Computed values

tetragonal WSi<sub>2</sub>, under uniaxial strain of -2% in the [100] direction; PBEsol (remark: without LO-TO splitting); highest Γ-point phonon frequency 449 1/cm [expt.: WSi2 (I4/mmm): highest zone-centre phonon 450 cm⁻¹ (film, Raman scattering)]
Mn3TeO6 (R-3), +1% biaxial strain in the (0001) plane; MACE-MPA-0 (machine-learned potential) (remark: not the ground state); strain energy per atom 1.574 meV per atom; mean biaxial stress (tension positive) 1.966 GPa
TiVO<sub>4</sub> (Cmmm), +1% biaxial strain parallel to (010), zero out-of-plane strain; PBEsol+U; theoretical electronic band gap 1.11 eV
rock-salt VC (Fm-3m); AM05; atomic volume 8.7 Å³ per atom [expt.: volume 9.14 Å³/atom (diffraction)]
NiCoIn (P63/mmc); RPBE; net magnetic moment μ 0.48 μ_B/atom
HfTiB2 (Pmc21); LAK (remark: doubtful: it includes the strain energy of another functional's geometry); heat of formation -0.78 eV per atom
MnFe5Ni6 (P4/mmm), -2% biaxial strain in the (001) plane; PBE; electronic density of states near the Fermi level (within about 0.4 eV) 0.868 states/eV per atom; DOS spin polarization near E<sub>F</sub> -6.57 %; maximum spin magnetic moment on a single atom 2.560 μ_B
ScF3 (Pm-3m); PBE; atomic volume 16.9 Å³ per atom [expt.: volume 16.15 Å³/atom (300 K, diffraction)]
ordered Hf<sub>0.5</sub>Zr<sub>0.5</sub>Se<sub>2</sub>, freestanding sheet; HSE06@PBE; IP 5.90 eV
ZrVN<sub>2</sub> (P4/mmm); r2SCAN (remark: doubtful); atomic volume 10.9 Å³ per atom
VMoSe<sub>3</sub>S (P3m1); PBE+D3(BJ); atomic volume 18.8 Å³ per atom
ordered Cd<sub>0.75</sub>Hg<sub>0.25</sub>Te (P3m1), +1% biaxial strain parallel to (0001), zero out-of-plane strain; PBEsol (remark: doubtful: the gap is so narrow that the bands may be crossed or inverted); theoretical minimum direct band gap 0.058 eV [expt.: Cd0.75Hg0.25Te (alloy, F-43m): optical gap 1.15 eV (film, electrodeposited as x = 0.72, annealed at 300 C with Hg loss, optical absorption)]
SrTl (Pm-3m), +2.4% biaxial strain parallel to (001), zero out-of-plane strain; PBEsol; electronic density of states near the Fermi level (within about 0.2 eV) 0.588 states/eV per atom; average electron speed at the Fermi level 7.676 10⁵ m/s; strain energy per atom 7.836 meV per atom; mean biaxial stress (tension positive) 1.528 GPa
RuCo<sub>3</sub> (P-6m2); PBEsol; atomic volume 11.2 Å³ per atom
RuCoInAl (P4mm); PBE; heat of formation -0.21 eV per atom
ordered Mo<sub>0.5</sub>W<sub>0.5</sub>Se<sub>2</sub> (P-3m1), under uniaxial strain of +1.2% in the [11-20] direction; GFN1-xTB (tight binding); theoretical electronic band gap 0.94 eV [expt.: Mo0.5W0.5Se2 (monolayer, P63/mmc): optical gap 1.63 eV (monolayer, 12 K, photoluminescence)]